formula	space group	case	method	remark	result	measured
intermetallic LiMgAuSn	F-43m, #216	-	LDA	-	ΔEf -0.5 eV/atom	-
Ti3MoSi3Ge	Pm	+3% biaxial strain in the (001) plane	PBE	-	density of states within about 0.2 eV of the Fermi energy 0.704 states/eV per atom; strain-induced change in total energy 19.37 meV per atom; mean in-plane stress (negative in compression) 6.651 GPa	-
lanthanum nickel gallium arsenide (La2Ni2GaAs)	Imm2, #44	-	optB88-vdW	-	density of states within about 0.2 eV of the Fermi energy 0.652 states/eV per atom	-
rhombohedral perovskite potassium niobium oxide	-	-	PBEsol	-	minimum optical phonon frequency ω_min at the Γ point (imaginary modes negative) 179.3 cm^-1; average ε∞ 5.548	KNbO3 (Amm2): electronic permittivity 4.5 (single crystal, at 1060 nm, square of refractive index at 1.06 um)
β-trilithium antimonide	-	-	PBEsol	-	V/N 17 Å3/atom	volume 17.64 Å³/atom (diffraction)
Pb6 S3 Se2 Te1	P2/m, #10	ε_[100] = -2%, uniaxial	PBEsol	-	unit-cell edge length a 7.277 Å; length of lattice vector b 4.309 Å; lattice constant c 10.60 Å; crystallographic density Dx 8.120 g/cm^3; average nearest-neighbor distance 2.997 Å; shortest S–neighbor distance in the first coordination shell 2.992 Å	-
Al1 B3 N4	P3m1, #156	(11-20) plane strained biaxially by +2%	PBEsol	-	average electron effective mass 0.76 m_e	-
ScMn2AlC	P4/mmm	spins alternating (001) planes	LDA	doubtful: it includes the strain energy of another functional's geometry	ΔE vs. FM start -15.66 meV per Mn atom	-
GeSiO4	C2	-1.6% biaxial strain in the (001) plane	PBE	-	strain-induced change in total energy 1.795 meV per atom; mean in-plane stress (negative in compression) -1.157 GPa	-
manganese ditelluride (MnTe2)	Pa-3, #205	-	revPBE	-	density of states within about 0.4 eV of the Fermi energy 0.617 states/eV per atom; spin polarization ratio near the Fermi energy -8.80 %; maximum site-projected spin moment 3.438 μB	ordered moment 5 μB (pyrite, for Mn)
lead titanium tin oxide (Pb2TiSnO6)	P4mm, #99	-	rVV10	-	minimum optical phonon frequency ω_min at the Γ point (imaginary modes negative) 40.59 cm^-1	-
Ba2OTe	R-3m	-	HSE06@PBE	-	theoretical Eg 1.8 eV	Ba2OTe (P4/nmm): optical gap 2.93 eV (for light polarised perpendicular to c, at an unstated temperature, by optical absorption, on a thin flake of a single crystal)